rhombohedral GeSb2Te4 (R3m), palladium substitutional on germanium, substituted fraction x = 1/7 by vdW-DF-cx -> net spin magnetic moment per cell 0.001 Bohr magnetons, largest local spin magnetic moment μ_spin 0.000 Bohr magnetons
triclinic Zr7As4 (P-1), neutral arsenic self-interstitial, Zr-rich environment, 44 atoms per supercell by PET-OMAD-S (machine-learned potential) -> formation energy 3.94 eV
NbRu2NiAl2 (Amm2), (010) surface, 8.4 Å film by DFT (LDA) -> density of states N(E) averaged over approximately E_F ± 0.2 eV 0.630 states/eV per atom
orthorhombic ordered Ta0.25Nb0.75Mo (Pmmm), neutral molybdenum vacancy (next to 6 Nb and 2 Ta), pure-element reservoirs, 32-atom supercell by vdW-DF-cx (remark: doubtful: it includes the strain energy of another functional's geometry) -> formation energy 3.53 eV
Ga7AlSe6S2 (P3m1) by HSE06+D3(BJ) -> theoretical largest energy gap near the Fermi level 1.658 eV, theoretical ε(lowest unoccupied) − ε(highest occupied) 1.658 eV
trigonal Mg2CdHgSe4 (P3m1), (11-20) face, 8.6-Å-thick slab by HSEsol -> theoretical lowest direct bandgap 2.376 eV
trigonal NiCuIn3 (P3m1), neutral copper on the nickel site, pure-element reservoirs, 30-atom supercell by DFT-PBEsol -> formation energy 0.71 eV
hexagonal Zr4AuN3 (P63/mmc), neutral gold vacancy, pure-element reservoirs, 48-atom supercell by DFT (LDA) (remark: doubtful: it includes the strain energy of another functional's geometry) -> formation energy 2.21 eV
cubic SnTe2 (Pa-3), antimony substitutional on tellurium, substituted fraction x = 1/16 by optPBE-vdW (remark: doubtful: the average over energy may be far from the value at the Fermi level itself, and can even change the other way) -> density of states N(E) averaged over approximately E_F ± 0.4 eV 0.254 states/eV per atom
Ir2CuO6 (P42/mnm) by DFT-PBEsol -> lowest optical phonon frequency at Γ (imaginary shown as negative) 88.78 1/cm
Zr2Cu2Ga3 (P21/m), neutral Zr interstitial, 28-atom cell by DFT (r2SCAN) -> maximum host-atom displacement 1.703 angstrom
D03 Fe3Al, nickel substitutional on aluminum, substituted fraction x = 1/8 by DFT (LDA) -> density of states N(E) averaged over approximately E_F ± 0.4 eV 1.144 states/eV per atom, near-E_F spin polarization -26.29 %, net spin magnetic moment per cell 49.28 Bohr magnetons, largest local spin magnetic moment μ_spin 2.356 Bohr magnetons
tetragonal Ag2Al (P4/nmm), (100) face, 5.7-Å-thick slab by MS-PBEl -> work function Φ 4.33 eV
Zr6GaBi2 (P-62m), (10-10) surface, 6.6 Å film by DFT-PBEsol -> density of states N(E) averaged over approximately E_F ± 0.2 eV 1.359 states/eV per atom
tetragonal Zr6Ru2Li3Zn (I4mm) by DFT (r2SCAN) -> bulk elastic modulus 92 GPa
Mg3YRhNi7 (Cm) by AM05 -> density of states N(E) averaged over approximately E_F ± 0.4 eV 0.935 states/eV per atom
Be3Mn4Si3O12S (P-43n) by hybrid DFT (HSE06) (remark: not the ground state) -> VRH Poisson's ratio 0.324, v_L (polycrystal) 7.659 km/s, transverse sound velocity v_t of the polycrystalline aggregate 3.905 km/s, elastic-constant Debye temperature T_D 563.0 K
hexagonal Nb3Te4 (P63/m), manganese substitutional on niobium, substituted fraction x = 1/18 by DFT-PBEsol -> density of states N(E) averaged over approximately E_F ± 0.4 eV 0.446 states/eV per atom, near-E_F spin polarization 0.03 %, net spin magnetic moment per cell 2.304 Bohr magnetons, largest local spin magnetic moment μ_spin 2.876 Bohr magnetons
hexagonal Mg3Sc3Rh2 (P-62m), neutral magnesium vacancy, pure-element reservoirs, 24-atom supercell by DFT (r2SCAN) -> formation energy 1.03 eV
triclinic ordered Si0.625Ge0.375O2 (P1) by DFT-PBEsol -> formation energy per atom -2.40 eV atom⁻¹
γ-GaSe (R3m), Cr substituting for Se (site 1 of 2), 1 in 14 by DFT (LDA) -> net spin magnetic moment per cell 4 Bohr magnetons, largest local spin magnetic moment μ_spin 3.409 Bohr magnetons
orthorhombic Cr4AgZnTe4Se4 (Imm2) by DFT (r2SCAN) -> density of states N(E) averaged over approximately E_F ± 0.4 eV 0.254 states/eV per atom, near-E_F spin polarization 35.01 %, largest local spin magnetic moment μ_spin 3.143 Bohr magnetons, enthalpy of mixing ΔH_mix from the F-43m end members Cr4AgZnTe8 and Cr4AgZnSe8 20.60 meV atom⁻¹
Ti6GeSi2 (P-62m), (10-10) surface, 5.9 Å film by hybrid DFT (HSE06) (remark: doubtful: it includes the strain energy of another functional's geometry) -> surface formation energy 2.64 J/m2
monoclinic Mg4B15Ge (Cm), intermediate pair configuration by hybrid DFT (HSE06) (remark: doubtful: it includes the strain energy of another functional's geometry) -> defect–defect interaction energy (negative if attractive) -1.315 eV
RhCu5 (Cmmm), neutral Rh vacancy, 36-atom cell, Cu-rich by MS1 (remark: doubtful: it includes the strain energy of another functional's geometry) -> formation energy 1.24 eV
InGa2Al5N8 (C222), neutral Al-on-Ga antisite, 32-atom cell by DFT (r2SCAN) -> threshold energy for strong absorption (10 per micrometer) 4.378 eV, reflectivity at 589 nm 14.66 %, refractive index at a wavelength of 589 nm 2.241, absorption index k at 589 nm 0.000, refractive index at a wavelength of 193 nm 2.880, absorption index k at 193 nm 0.818
L21 ScAg2In, gold substitutional on silver, substituted fraction x = 1/16 by DFT (r2SCAN) -> density of states N(E) averaged over approximately E_F ± 0.4 eV 0.373 states/eV per atom
Ir4Rh4Ni (I4/mmm), (110) surface, 11.3 Å film by r²SCAN+rVV10 -> surface formation energy 3.15 J/m2
tetragonal SrVO2H (P4/mmm) by hybrid DFT (HSE06) -> density of states N(E) averaged over approximately E_F ± 0.4 eV 0.006 states/eV per atom, largest local spin magnetic moment μ_spin 1.489 Bohr magnetons; vs experiment: ordered moment 1.56 μB (for V)
tetragonal BeGeSb2 (I-42d), (110) face, 10.3-Å-thick slab by hybrid DFT (HSE06) -> theoretical energy band gap 0.47 eV
monoclinic Pb4SnSTe4 (Cm) by hybrid DFT (HSE06) (remark: doubtful) -> average electron effective mass 0.14 m_e
WC-type MoP, ruthenium substitutional on molybdenum, substituted fraction x = 1/27 by BLYP (remark: doubtful: it includes the strain energy of another functional's geometry) -> ΔE_sub 0.78 eV